Relaxed structures from a DFT study of Re on Ga's site in GaAs (F-43m)

They can include metastable forms and reference structures, such as a clean host or a free molecule. Learned potentials proposed many of the starting structures, and made any amorphous part.

A periodic cell (As64Ga63Re, charge +2, atomic moments summing to 1.7 μB), relaxed in r2SCAN with forces of up to 0.12 eV/Å left:
128
Lattice="-11.336 0 11.336 0 11.336 11.336 -11.336 11.336 0" pbc="T T T"
Ga -5.664 5.669 0.011
Ga -8.474 8.477 0.041
Ga -2.864 2.866 0.053
Ga -5.683 2.851 2.847
Ga -8.493 5.661 2.844
Ga -2.85 5.685 2.849
Ga -5.659 8.495 2.847
Ga -2.861 0.045 2.86
Ga -0.051 2.866 2.862
Ga -11.296 8.476 2.862
Ga -8.47 11.291 2.865
As -4.254 4.255 4.254
As -7.085 7.086 4.251
As -9.922 9.921 4.27
As -12.758 12.757 4.269
Ga -5.669 0.013 5.667
Ga -8.491 2.85 5.656
Ga -2.846 2.849 5.68
Ga -11.327 5.669 5.672
Ga -5.669 5.672 5.668
Ga -0.011 5.67 5.664
Ga -14.166 8.51 5.678
Ga -8.491 8.495 5.676
Ga -2.847 8.495 5.658
Ga -11.338 11.341 5.684
Ga -5.668 11.33 5.668
Ga -8.508 14.17 5.68
As -7.083 4.254 7.082
As -9.924 7.092 7.085
As -4.252 7.085 7.084
As -12.752 9.924 7.09
As -7.088 9.928 7.085
As -15.586 12.75 7.085
As -9.922 12.755 7.091
As -12.748 15.589 7.085
Ga -8.476 0.045 8.475
Ga -5.655 2.849 8.489
Ga -11.285 2.867 8.472
Ga -14.166 5.683 8.508
Ga -8.488 5.685 8.486
Ga -2.844 5.66 8.491
Ga -16.994 8.51 8.506
Ga -11.335 8.51 8.505
Ga -5.679 8.495 8.488
Ga -0.042 8.476 8.473
Ga -14.166 11.342 8.506
Ga -8.507 11.338 8.506
Ga -2.867 11.289 8.47
Ga -11.34 14.169 8.507
Ga -5.68 14.169 8.508
Ga -8.508 16.997 8.507
As -9.915 4.277 9.916
As -12.752 7.095 9.92
As -7.087 7.091 9.922
As -15.582 9.924 9.919
As -9.92 9.923 9.919
As -4.273 9.919 9.92
As -18.402 12.757 9.913
As -12.751 12.753 9.921
As -7.092 12.755 9.921
As -15.587 15.59 9.924
As -9.922 15.585 9.921
As -12.755 18.407 9.917
Re -11.338 0.019 11.333
Ga -8.474 2.865 11.285
Ga -11.337 5.689 11.336
Ga -5.672 5.67 11.325
Ga -14.167 8.51 11.338
Ga -8.506 8.51 11.334
Ga -2.862 8.477 11.294
Ga -16.988 11.34 11.334
Ga -11.336 11.336 11.336
Ga -5.686 11.341 11.337
Ga -14.165 14.17 11.332
Ga -8.508 14.17 11.339
Ga -11.337 16.992 11.335
As -15.586 7.092 12.749
As -21.28 12.727 12.729
As -15.581 12.755 12.75
As -7.087 15.59 12.748
As -12.719 21.289 12.72
As -12.757 4.277 12.757
As -9.921 7.095 12.751
As -18.401 9.92 12.751
As -12.753 9.923 12.752
As -7.091 9.924 12.751
As -9.922 12.753 12.75
As -4.272 12.757 12.759
As -18.427 15.586 12.764
As -12.751 15.585 12.75
As -15.589 18.424 12.763
As -9.918 18.407 12.754
Ga -8.508 5.683 14.164
Ga -11.338 8.51 14.166
Ga -5.679 8.511 14.164
Ga -14.166 11.338 14.165
Ga -8.507 11.342 14.165
Ga -16.993 14.17 14.164
Ga -11.334 14.17 14.165
Ga -14.166 16.997 14.164
As -12.75 7.092 15.586
As -15.585 9.928 15.585
As -9.921 9.924 15.581
As -18.422 12.771 15.586
As -12.751 12.755 15.58
As -7.088 12.751 15.586
As -21.243 15.586 15.581
As -15.589 15.593 15.586
As -9.925 15.59 15.586
As -18.42 18.423 15.586
As -12.765 18.422 15.589
As -15.586 21.247 15.585
Ga -8.507 8.51 16.992
Ga -11.336 11.34 16.986
Ga -14.166 14.17 16.991
Ga -17.005 17.008 17.003
As -12.752 9.92 18.401
As -15.585 12.771 18.423
As -9.915 12.756 18.402
As -18.421 15.592 18.42
As -12.767 15.585 18.427
As -21.244 18.423 18.418
As -15.588 18.423 18.419
As -18.423 21.247 18.422
As -15.581 15.585 21.243
As -18.419 18.422 21.244
As -12.73 12.729 21.278
As -21.29 21.29 21.289

A periodic cell (As64Ga63Re), relaxed in r2SCAN with forces of up to 0.16 eV/Å left:
128
Lattice="-11.336 0 11.336 0 11.336 11.336 -11.336 11.336 0" pbc="T T T"
Ga -2.831 2.83 0.009
Ga -5.667 5.668 0.005
Ga -8.501 8.5 0.009
Ga -2.832 0.007 2.832
Ga -5.669 2.834 2.836
Ga -0.007 2.831 2.832
Ga -8.501 5.667 2.836
Ga -2.835 5.668 2.836
Ga -11.328 8.499 2.836
Ga -5.667 8.502 2.836
Ga -8.501 11.332 2.835
As -4.25 4.251 4.252
As -7.084 7.085 4.252
As -9.916 9.919 4.255
As -12.754 12.754 4.255
Ga -5.667 0.004 5.668
Ga -8.502 2.833 5.669
Ga -2.834 2.834 5.668
Ga -11.333 5.668 5.669
Ga -5.668 5.667 5.669
Ga -0.003 5.668 5.668
Ga -14.169 8.503 5.67
Ga -8.501 8.501 5.669
Ga -2.834 8.502 5.669
Ga -11.335 11.336 5.668
Ga -5.668 11.336 5.668
Ga -8.503 14.171 5.668
As -7.085 4.25 7.086
As -9.919 7.087 7.087
As -4.251 7.085 7.085
As -12.752 9.92 7.086
As -7.086 9.92 7.086
As -15.586 12.753 7.086
As -9.918 12.754 7.085
As -12.753 15.586 7.086
Ga -8.502 0.005 8.504
Ga -11.33 2.832 8.504
Ga -5.667 2.834 8.502
Ga -14.17 5.668 8.504
Ga -8.501 5.668 8.501
Ga -2.835 5.667 8.501
Ga -17.002 8.502 8.503
Ga -11.337 8.502 8.503
Ga -5.669 8.502 8.5
Ga -0.007 8.501 8.503
Ga -14.17 11.336 8.502
Ga -8.503 11.337 8.503
Ga -2.834 11.333 8.503
Ga -11.336 14.17 8.502
Ga -5.668 14.171 8.504
Ga -8.503 17.003 8.503
As -9.917 4.255 9.918
As -12.752 7.085 9.92
As -7.086 7.087 9.919
As -15.586 9.92 9.92
As -9.919 9.919 9.92
As -4.256 9.919 9.917
As -18.417 12.754 9.918
As -12.753 12.754 9.919
As -7.085 12.754 9.919
As -15.586 15.586 9.919
As -9.919 15.587 9.919
As -12.754 18.415 9.918
Ga -8.502 2.832 11.328
Ga -11.336 5.667 11.336
Ga -5.668 5.669 11.332
Ga -14.169 8.502 11.336
Ga -8.503 8.502 11.337
Ga -2.834 8.501 11.327
Ga -17.004 11.336 11.337
Ga -11.336 11.337 11.336
Ga -5.668 11.336 11.336
Ga -14.17 14.17 11.337
Ga -8.502 14.169 11.336
Ga -11.336 17.003 11.337
Re -11.336 22.657 11.34
As -21.292 12.714 12.714
As -12.719 21.284 12.72
As -12.754 4.255 12.755
As -15.585 7.087 12.754
As -9.919 7.085 12.753
As -18.416 9.919 12.756
As -12.752 9.92 12.753
As -7.085 9.92 12.753
As -15.587 12.754 12.754
As -9.919 12.754 12.754
As -4.255 12.754 12.755
As -18.422 15.586 12.753
As -12.753 15.587 12.754
As -7.086 15.586 12.755
As -15.587 18.422 12.755
As -9.917 18.415 12.756
Ga -8.503 5.668 14.17
Ga -11.335 8.502 14.17
Ga -5.67 8.503 14.169
Ga -14.169 11.337 14.17
Ga -8.502 11.336 14.171
Ga -17.003 14.171 14.169
Ga -11.336 14.169 14.171
Ga -14.169 17.003 14.169
As -12.753 7.087 15.587
As -15.585 9.92 15.587
As -9.92 9.92 15.588
As -18.423 12.758 15.585
As -12.753 12.754 15.588
As -7.085 12.753 15.588
As -21.256 15.585 15.585
As -15.588 15.589 15.589
As -9.918 15.586 15.588
As -18.421 18.421 15.587
As -12.755 18.422 15.587
As -15.586 21.255 15.586
Ga -8.503 8.502 17.002
Ga -11.336 11.336 17.005
Ga -14.169 14.171 17.004
Ga -17.004 17.006 17.004
As -12.754 9.92 18.419
As -15.585 12.758 18.424
As -9.918 12.754 18.419
As -18.419 15.589 18.42
As -12.753 15.586 18.424
As -21.254 18.422 18.422
As -15.586 18.421 18.422
As -18.42 21.254 18.421
As -12.713 12.713 21.294
As -15.584 15.585 21.257
As -18.421 18.422 21.254
As -21.289 21.287 21.291

A periodic cell (As64Ga63Re, charge -1, atomic moments summing to 0.7 μB), relaxed in r2SCAN:
128
Lattice="-11.336 0 11.336 0 11.336 11.336 -11.336 11.336 0" pbc="T T T"
Ga -2.829 5.662 2.832
Ga -5.669 8.504 2.833
As -9.915 9.918 4.249
As -12.752 12.753 4.249
As -4.251 4.247 4.252
As -7.085 7.083 4.251
Ga -5.668 5.666 5.67
Ga -8.504 8.504 5.667
Ga -2.83 8.505 5.673
Ga -17.002 11.334 5.668
Ga -11.335 11.335 5.662
Ga -14.164 14.166 5.667
As -7.085 4.247 7.086
As -9.917 7.082 7.084
As -4.249 7.084 7.087
As -12.752 9.918 7.085
As -7.083 9.918 7.085
As -15.586 12.754 7.085
As -9.92 12.754 7.085
As -12.752 15.591 7.085
Ga -8.504 5.662 8.507
Ga -11.338 8.498 8.502
Ga -5.665 8.505 8.506
Ga -14.17 11.335 8.503
Ga -8.5 11.338 8.501
Ga -17.005 14.167 8.508
Ga -11.334 14.175 8.502
Ga -14.164 17.01 8.509
As -9.916 4.243 9.916
As -12.752 7.079 9.92
As -7.082 7.083 9.919
As -15.589 9.918 9.92
As -9.918 9.916 9.919
As -4.247 9.92 9.917
As -18.423 12.755 9.92
As -12.753 12.756 9.92
As -7.084 12.754 9.92
As -15.588 15.591 9.92
As -9.919 15.593 9.921
As -12.752 18.43 9.919
Ga -11.337 5.653 11.335
Ga -14.171 8.498 11.335
Ga -8.501 8.498 11.339
Ga -17.011 11.336 11.338
Ga -11.336 11.335 11.336
Ga -5.661 11.336 11.335
Re -0.016 11.345 11.34
Ga -19.844 14.161 11.348
Ga -14.171 14.176 11.339
Ga -8.501 14.175 11.335
Ga -17.003 17.005 11.343
Ga -11.336 17.017 11.338
Ga -14.163 19.848 11.346
As -21.293 12.707 12.702
As -12.714 21.291 12.714
As -12.756 4.243 12.754
As -15.588 7.082 12.755
As -9.92 7.078 12.752
As -18.423 9.918 12.757
As -12.754 9.917 12.754
As -7.083 9.919 12.752
As -15.588 12.754 12.753
As -9.919 12.755 12.752
As -4.246 12.755 12.751
As -18.419 15.587 12.755
As -12.751 15.593 12.753
As -7.083 15.591 12.754
As -15.587 18.422 12.754
As -9.919 18.431 12.753
Ga -11.334 8.498 14.171
Ga -19.848 11.347 14.16
Ga -14.172 11.338 14.172
Ga -8.502 11.335 14.17
Ga -22.659 14.154 14.157
Ga -17.003 14.175 14.172
Ga -11.337 14.175 14.172
Ga -5.665 14.165 14.165
Ga -19.835 17.002 14.174
Ga -14.171 17.011 14.172
Ga -8.508 17.009 14.165
Ga -17 19.839 14.173
Ga -11.345 19.851 14.162
Ga -14.16 22.665 14.161
As -12.753 7.084 15.59
As -15.587 9.918 15.589
As -9.92 9.919 15.589
As -18.421 12.756 15.585
As -12.752 12.754 15.588
As -7.085 12.753 15.587
As -21.254 15.584 15.584
As -15.588 15.591 15.586
As -9.919 15.591 15.589
As -18.423 18.425 15.587
As -12.751 18.424 15.586
As -15.585 21.258 15.586
Ga -17.007 11.341 17.002
Ga -11.337 11.337 17.012
Ga -19.836 14.175 17.005
Ga -14.172 14.176 17.002
Ga -8.508 14.165 17.008
Ga -22.666 17.004 17.004
Ga -17.005 17.01 17.004
Ga -11.342 17.009 17.002
Ga -19.836 19.84 17.009
Ga -14.172 19.838 17.001
As -12.755 9.921 18.427
As -15.59 12.757 18.416
As -9.922 12.754 18.427
As -18.422 15.593 18.421
As -12.753 15.592 18.415
As -21.258 18.426 18.423
As -15.588 18.426 18.422
As -18.422 21.261 18.422
Ga -14.165 11.351 19.845
Ga -17.006 14.176 19.836
Ga -11.349 14.167 19.841
Ga -19.837 17.012 19.839
Ga -14.174 17.003 19.834
Ga -17.009 19.839 19.837
Ga -22.66 19.855 19.853
Ga -19.847 22.665 19.85
As -12.713 12.721 21.287
As -15.589 15.59 21.253
As -18.424 18.427 21.26
As -21.297 21.309 21.304
Ga -14.164 14.163 22.658
Ga -17.006 17.007 22.666
Ga -19.851 19.856 22.663

A periodic cell (As64Ga63Re, charge +1, atomic moments summing to 0.9 μB), relaxed in r2SCAN:
128
Lattice="-11.336 0 11.336 0 11.336 11.336 -11.336 11.336 0" pbc="T T T"
Ga -2.848 2.848 0.023
Ga -5.669 5.669 0.011
Ga -8.489 8.489 0.024
Ga -2.849 0.029 2.848
Ga -5.673 2.839 2.842
Ga -0.027 2.849 2.847
Ga -8.496 5.664 2.842
Ga -2.84 5.674 2.841
Ga -11.311 8.489 2.846
Ga -5.663 8.498 2.841
Ga -8.488 11.308 2.848
As -4.252 4.253 4.252
As -7.084 7.086 4.252
As -9.921 9.92 4.262
As -12.753 12.754 4.262
Ga -5.668 0.01 5.668
Ga -8.498 2.839 5.665
Ga -2.84 2.839 5.672
Ga -11.326 5.669 5.667
Ga -5.668 5.669 5.668
Ga -0.011 5.669 5.669
Ga -14.168 8.504 5.671
Ga -8.498 8.499 5.671
Ga -2.839 8.499 5.664
Ga -11.336 11.337 5.68
Ga -5.669 11.328 5.667
Ga -8.506 14.17 5.671
As -7.085 4.253 7.083
As -9.92 7.089 7.086
As -4.253 7.086 7.083
As -12.754 9.918 7.088
As -7.088 9.922 7.086
As -15.585 12.752 7.086
As -9.918 12.755 7.088
As -12.753 15.585 7.087
Ga -8.487 0.029 8.486
Ga -11.312 2.849 8.489
Ga -5.664 2.839 8.494
Ga -14.169 5.675 8.506
Ga -8.497 5.675 8.494
Ga -2.841 5.664 8.494
Ga -16.998 8.503 8.506
Ga -11.335 8.505 8.505
Ga -5.674 8.498 8.495
Ga -0.027 8.489 8.488
Ga -14.168 11.337 8.504
Ga -8.505 11.337 8.505
Ga -2.85 11.308 8.487
Ga -11.337 14.169 8.504
Ga -5.673 14.171 8.507
Ga -8.502 16.998 8.504
As -9.918 4.264 9.918
As -12.754 7.09 9.919
As -7.088 7.087 9.918
As -15.584 9.919 9.919
As -9.92 9.921 9.92
As -4.264 9.919 9.918
As -18.41 12.755 9.919
As -12.753 12.753 9.919
As -7.088 12.755 9.919
As -15.586 15.585 9.918
As -9.919 15.585 9.919
As -12.756 18.409 9.918
Re -11.336 0.002 11.335
Ga -8.49 2.849 11.314
Ga -11.337 5.679 11.336
Ga -5.668 5.669 11.325
Ga -14.168 8.505 11.338
Ga -8.505 8.505 11.334
Ga -2.848 8.49 11.313
Ga -16.994 11.337 11.336
Ga -11.337 11.338 11.336
Ga -5.679 11.338 11.336
Ga -14.169 14.169 11.334
Ga -8.504 14.169 11.338
Ga -11.336 16.995 11.336
As -21.288 12.724 12.718
As -12.723 21.286 12.716
As -12.755 4.264 12.753
As -15.585 7.087 12.753
As -9.919 7.09 12.752
As -18.408 9.919 12.753
As -12.752 9.921 12.751
As -7.089 9.919 12.752
As -15.584 12.755 12.752
As -9.919 12.753 12.752
As -4.264 12.756 12.754
As -18.421 15.59 12.756
As -12.754 15.585 12.753
As -7.087 15.585 12.754
As -15.587 18.421 12.756
As -9.917 18.409 12.754
Ga -8.504 5.675 14.166
Ga -11.338 8.505 14.167
Ga -5.674 8.503 14.166
Ga -14.168 11.337 14.167
Ga -8.505 11.337 14.168
Ga -17 14.171 14.165
Ga -11.336 14.169 14.167
Ga -14.171 16.998 14.167
As -12.752 7.089 15.586
As -15.585 9.922 15.585
As -9.919 9.919 15.584
As -18.423 12.76 15.583
As -12.755 12.755 15.583
As -7.089 12.752 15.586
As -21.251 15.589 15.585
As -15.588 15.587 15.588
As -9.92 15.584 15.585
As -18.421 18.421 15.588
As -12.759 18.422 15.583
As -15.587 21.248 15.584
Ga -8.506 8.504 17
Ga -11.337 11.337 16.991
Ga -14.168 14.17 17.001
Ga -17.005 17.005 17.004
As -12.752 9.921 18.409
As -15.586 12.76 18.423
As -9.921 12.753 18.41
As -18.42 15.587 18.419
As -12.758 15.589 18.422
As -21.25 18.422 18.423
As -15.587 18.421 18.419
As -18.422 21.248 18.423
As -12.723 12.724 21.292
As -15.588 15.59 21.252
As -18.421 18.421 21.251
As -21.289 21.286 21.292

A periodic cell (As27Ga26Re, charge +2, net moment 2 μB), relaxed in HSE06 with forces of up to 0.10 eV/Å left:
54
Lattice="-8.502 0 8.502 0 8.502 8.502 -8.502 8.502 0" pbc="T T T"
Ga -2.852 2.859 0.063
Ga -5.636 5.645 0.052
Ga -5.668 2.849 2.839
Ga -2.843 5.671 2.845
Ga -2.866 0.071 2.865
Ga -0.057 2.859 2.851
Ga -8.457 5.646 2.865
Ga -5.65 8.48 2.85
As -4.249 4.252 4.253
As -7.083 7.096 4.26
As -9.909 9.916 4.273
Ga -5.637 0.071 5.637
Ga -0.05 5.646 5.636
Ga -2.833 2.846 5.664
Ga -8.447 2.857 5.653
Ga -11.325 5.676 5.68
Ga -5.661 5.671 5.656
Ga -8.497 8.499 5.685
Ga -2.85 8.478 5.653
Ga -5.681 11.329 5.681
As -7.088 4.277 7.086
As -9.917 7.089 7.087
As -4.265 7.096 7.081
As -12.727 9.917 7.091
As -7.086 9.92 7.088
As -9.911 12.741 7.091
Ga -5.649 2.86 8.437
Ga -2.866 5.646 8.445
Ga -8.501 5.688 8.502
Ga -11.318 8.499 8.506
Ga -5.685 8.5 8.499
Ga -8.501 11.322 8.503
Re -8.493 16.924 8.51
As -9.916 4.277 9.918
As -12.739 7.095 9.923
As -7.086 7.089 9.918
As -15.648 9.884 9.851
As -9.916 9.92 9.918
As -4.276 9.918 9.915
As -12.759 12.745 9.927
As -7.091 12.743 9.915
As -9.928 15.6 9.919
Ga -5.679 5.677 11.324
Ga -8.506 8.499 11.32
Ga -11.323 11.33 11.323
As -9.921 7.096 12.743
As -7.093 9.918 12.732
As -15.577 12.746 12.747
As -12.752 9.948 12.754
As -9.929 12.744 12.761
As -12.752 15.578 12.754
As -12.744 12.743 15.578
As -15.58 15.599 15.584
As -9.847 9.87 15.667

A periodic cell (As27Ga26Re, charge -1, net moment 1 μB), relaxed in HSE06 with forces of up to 0.12 eV/Å left:
54
Lattice="-8.502 0 8.502 0 8.502 8.502 -8.502 8.502 0" pbc="T T T"
Ga -5.66 2.842 2.824
Ga -8.508 5.705 2.811
Ga -11.287 8.492 2.795
As -4.239 4.26 4.247
As -7.068 7.09 4.247
As -9.91 9.931 4.245
Ga -11.333 5.682 5.656
Ga -5.663 5.671 5.675
Ga -14.194 8.493 5.702
Ga -8.487 8.514 5.658
Ga -11.319 11.348 5.669
As -7.074 4.24 7.083
As -9.906 7.095 7.081
As -4.237 7.091 7.082
As -12.744 9.931 7.078
As -7.072 9.938 7.082
As -9.909 12.78 7.079
Re -8.504 0.121 8.485
Ga -14.179 5.707 8.481
Ga -8.491 5.665 8.497
Ga -11.331 8.514 8.5
Ga -5.651 8.514 8.497
Ga -14.167 11.319 8.523
Ga -8.489 11.367 8.499
Ga -11.294 14.213 8.518
As -9.803 15.666 9.83
As -9.903 4.24 9.915
As -12.741 7.09 9.921
As -7.073 7.093 9.915
As -15.563 9.848 9.934
As -9.907 9.938 9.915
As -4.232 9.93 9.917
As -12.741 12.772 9.903
As -7.067 12.781 9.921
Ga -11.314 5.671 11.324
Ga -8.492 8.515 11.336
Ga -16.967 11.323 11.328
Ga -11.327 11.361 11.334
Ga -14.149 14.183 11.339
Ga -14.132 8.513 11.359
As -9.905 7.09 12.749
As -15.582 12.774 12.75
As -9.905 12.776 12.748
As -12.742 15.633 12.749
As -12.737 9.947 12.752
As -7.07 9.931 12.753
Ga -11.347 8.507 14.14
Ga -8.514 11.334 14.161
Ga -14.154 11.361 14.163
Ga -16.971 14.211 14.193
As -9.938 9.887 15.544
As -12.742 12.775 15.588
As -15.664 15.666 15.684
Ga -11.323 11.332 16.975

A periodic cell (As27Ga26Re, charge +4), relaxed in HSE06 with forces of up to 0.20 eV/Å left:
54
Lattice="-8.502 0 8.502 0 8.502 8.502 -8.502 8.502 0" pbc="T T T"
Ga -2.857 2.875 0.064
Ga -5.639 5.654 0.063
Ga -5.637 2.853 2.83
Ga -8.46 5.655 2.847
Ga -2.856 0.038 2.856
Ga -0.064 2.871 2.868
Ga -2.842 5.687 2.854
Ga -5.652 8.489 2.873
As -4.247 4.249 4.255
As -7.092 7.075 4.259
As -9.904 9.886 4.26
Ga -5.631 0.05 5.633
Ga -2.823 2.841 5.636
Ga -8.433 2.903 5.617
Ga -0.058 5.646 5.641
Ga -2.876 8.486 5.646
Ga -11.341 5.685 5.679
Ga -5.666 5.68 5.661
Ga -8.501 8.506 5.685
Ga -5.695 11.345 5.695
As -7.096 4.288 7.093
As -9.924 7.07 7.084
As -4.262 7.078 7.087
As -12.731 9.903 7.08
As -7.09 9.893 7.091
As -9.915 12.715 7.087
Ga -5.634 2.884 8.43
Ga -2.861 5.639 8.444
Ga -8.509 5.707 8.514
Ga -11.319 8.519 8.498
Ga -5.68 8.508 8.501
Ga -8.496 11.331 8.498
Re -8.496 16.957 8.523
As -15.636 9.874 9.828
As -9.915 4.268 9.92
As -12.739 7.088 9.928
As -7.079 7.076 9.926
As -9.916 9.908 9.917
As -4.258 9.891 9.908
As -12.76 12.745 9.928
As -7.088 12.718 9.921
As -9.921 15.593 9.88
Ga -5.676 5.679 11.334
Ga -8.495 8.523 11.318
Ga -11.324 11.35 11.314
As -9.913 7.096 12.748
As -7.078 9.905 12.737
As -12.754 9.962 12.753
As -15.583 12.737 12.753
As -9.945 12.752 12.751
As -12.758 15.576 12.756
As -12.751 12.733 15.591
As -15.626 15.63 15.646
As -9.813 9.849 15.666

A periodic cell (As27Ga26Re, charge -4), relaxed in HSE06:
54
Lattice="-8.502 0 8.502 0 8.502 8.502 -8.502 8.502 0" pbc="T T T"
Ga -5.636 8.46 2.87
As -4.253 4.259 4.248
As -7.096 7.036 4.25
As -9.915 9.916 4.255
Ga -2.891 8.468 5.604
Ga -5.707 5.622 5.712
Ga -8.492 8.482 5.659
Ga -11.33 11.337 5.681
As -7.09 4.141 7.116
As -4.25 7.042 7.087
As -9.908 7.052 7.097
As -12.757 9.914 7.092
As -7.081 9.924 7.084
As -9.931 12.799 7.074
Re -8.523 0.368 8.482
Ga -8.492 5.587 8.511
Ga -11.348 8.482 8.512
Ga -5.651 8.487 8.494
Ga -8.506 11.381 8.499
Ga -14.163 11.27 8.607
Ga -11.244 14.246 8.587
As -9.721 15.797 9.729
As -9.888 4.14 9.911
As -12.757 7.037 9.909
As -7.084 7.06 9.919
As -9.921 9.924 9.922
As -4.242 9.916 9.92
As -12.734 12.784 9.915
As -7.084 12.807 9.919
As -15.515 9.819 10.005
Ga -11.294 5.621 11.292
Ga -5.683 11.344 11.314
Ga -8.598 14.238 11.252
Ga -11.26 16.952 11.272
Ga -8.509 8.486 11.351
Ga -16.906 11.272 11.35
Ga -11.356 11.349 11.36
Ga -14.142 14.15 11.361
As -12.771 9.928 12.736
As -9.913 12.766 12.747
As -9.915 7.038 12.75
As -7.081 9.918 12.753
As -15.584 12.783 12.769
As -12.746 15.636 12.759
Ga -8.567 11.28 14.182
Ga -14.146 11.35 14.152
Ga -11.352 14.14 14.158
Ga -14.238 16.951 14.241
Ga -16.92 14.241 14.256
As -10.029 9.854 15.462
As -12.761 12.767 15.6
As -15.789 15.798 15.775
Ga -11.315 11.276 16.931
Ga -14.26 14.244 16.906

A periodic cell (As27Ga26Re, charge -3, net moment 1 μB), relaxed in HSE06 with forces of up to 0.17 eV/Å left:
54
Lattice="-8.502 0 8.502 0 8.502 8.502 -8.502 8.502 0" pbc="T T T"
As -4.241 4.24 4.249
As -7.082 7.055 4.235
As -9.907 9.919 4.237
Ga -2.86 8.481 5.624
Ga -5.676 5.651 5.688
Ga -8.485 8.494 5.65
Ga -11.318 11.322 5.682
As -7.075 4.197 7.093
As -9.911 7.072 7.083
As -4.226 7.053 7.094
As -12.764 9.917 7.09
As -7.072 9.93 7.079
As -9.919 12.783 7.075
Re -8.538 0.292 8.46
Ga -8.494 5.628 8.5
Ga -11.345 8.493 8.508
Ga -5.644 8.497 8.491
Ga -8.493 11.374 8.501
Ga -14.176 11.289 8.582
Ga -11.246 14.226 8.576
As -9.714 15.737 9.745
As -9.902 4.196 9.918
As -12.764 7.057 9.911
As -7.074 7.073 9.917
As -9.915 9.929 9.919
As -4.225 9.916 9.915
As -12.743 12.778 9.905
As -7.068 12.789 9.924
As -15.55 9.817 9.962
Ga -11.309 5.652 11.312
Ga -8.502 8.496 11.346
Ga -16.92 11.293 11.329
Ga -5.672 11.325 11.317
Ga -11.349 11.357 11.35
Ga -8.567 14.22 11.269
Ga -11.245 16.948 11.26
Ga -14.141 8.501 11.36
Ga -14.137 14.164 11.355
As -12.747 9.927 12.747
As -9.917 12.776 12.745
As -9.899 7.051 12.762
As -7.076 9.916 12.762
As -15.582 12.777 12.752
As -12.747 15.656 12.75
Ga -14.143 11.357 14.147
Ga -11.354 14.165 14.145
Ga -8.549 11.317 14.16
Ga -16.921 14.222 14.243
Ga -14.242 16.946 14.249
As -10.004 9.893 15.477
As -12.752 12.778 15.586
As -15.766 15.738 15.773
Ga -11.327 11.314 16.939
Ga -14.235 14.226 16.926

A periodic cell (As27Ga26Re, charge +4, net moment 2 μB), relaxed in HSE06 with forces of up to 0.17 eV/Å left:
54
Lattice="-8.502 0 8.502 0 8.502 8.502 -8.502 8.502 0" pbc="T T T"
Ga -2.857 2.874 0.065
Ga -5.636 5.646 0.054
Ga -5.656 2.857 2.848
Ga -5.652 8.501 2.849
Ga -2.87 0.046 2.869
Ga -0.061 2.868 2.859
Ga -8.453 5.646 2.863
As -4.247 4.253 4.255
As -7.085 7.081 4.259
As -9.925 9.908 4.264
Ga -5.631 0.047 5.634
Ga -8.443 2.873 5.644
Ga -0.054 5.642 5.637
Ga -2.841 2.849 5.658
Ga -11.333 5.676 5.671
Ga -5.662 5.691 5.661
Ga -8.512 8.525 5.674
Ga -2.85 8.501 5.653
Ga -5.685 11.351 5.681
As -7.083 4.272 7.082
As -9.922 7.061 7.082
As -4.261 7.086 7.084
As -12.735 9.91 7.077
As -7.09 9.89 7.091
As -9.917 12.72 7.084
Ga -5.643 2.869 8.435
Ga -2.869 5.641 8.442
Ga -8.5 5.702 8.503
Ga -11.328 8.526 8.492
Ga -5.674 8.528 8.514
Ga -8.501 11.347 8.503
Re -8.494 16.942 8.51
As -9.919 4.272 9.923
As -12.741 7.081 9.922
As -7.08 7.066 9.923
As -15.627 9.909 9.872
As -9.913 9.89 9.915
As -4.266 9.914 9.929
As -12.753 12.734 9.922
As -7.084 12.719 9.922
As -9.93 15.584 9.917
Ga -11.338 5.692 11.345
Ga -5.674 5.672 11.331
Ga -8.489 8.528 11.332
Ga -11.322 11.351 11.319
As -9.916 7.087 12.747
As -7.077 9.912 12.742
As -12.753 9.933 12.753
As -15.582 12.735 12.752
As -9.927 12.732 12.753
As -12.754 15.561 12.752
As -9.868 9.896 15.645
As -12.754 12.731 15.582
As -15.582 15.584 15.583

A periodic cell (As27Ga26Re, net moment 2 μB), relaxed in HSE06:
54
Lattice="-8.502 0 8.502 0 8.502 8.502 -8.502 8.502 0" pbc="T T T"
Ga -2.804 0.009 2.804
Ga -5.666 2.844 2.825
Ga -8.487 5.694 2.823
As -4.242 4.253 4.244
As -9.909 9.923 4.248
As -7.069 7.089 4.256
Ga -5.683 0.01 5.682
Ga -2.819 2.845 5.66
Ga -11.333 5.683 5.658
Ga -5.667 5.657 5.67
Ga -8.489 8.509 5.665
As -7.083 4.236 7.086
As -9.91 7.091 7.08
As -4.252 7.087 7.074
As -12.739 9.928 7.074
As -7.077 9.933 7.08
As -9.909 12.77 7.077
Re -8.496 0.12 8.487
Ga -14.172 5.693 8.497
Ga -8.494 5.669 8.493
Ga -2.811 5.698 8.489
Ga -11.327 8.51 8.496
Ga -5.661 8.51 8.493
Ga -14.162 11.322 8.499
Ga -8.492 11.355 8.496
As -9.834 15.647 9.843
As -9.908 4.238 9.899
As -12.735 7.088 9.916
As -7.078 7.091 9.909
As -9.91 9.933 9.908
As -4.248 9.928 9.914
As -12.745 12.768 9.903
As -7.076 12.772 9.915
As -15.547 9.847 9.962
Ga -8.5 2.835 11.336
Ga -11.322 5.657 11.318
Ga -5.657 5.681 11.328
Ga -8.497 8.51 11.322
Ga -11.327 11.351 11.323
Ga -14.116 8.49 11.375
As -9.918 7.09 12.731
As -12.741 9.949 12.748
As -7.078 9.924 12.742
As -15.58 12.769 12.747
As -9.915 12.772 12.742
As -12.746 15.617 12.744
Ga -11.368 8.49 14.122
Ga -8.495 11.341 14.146
Ga -8.507 5.695 14.166
Ga -14.162 11.351 14.166
As -9.951 9.873 15.525
As -12.745 12.771 15.581
As -15.648 15.643 15.653
Ga -11.338 11.329 16.986
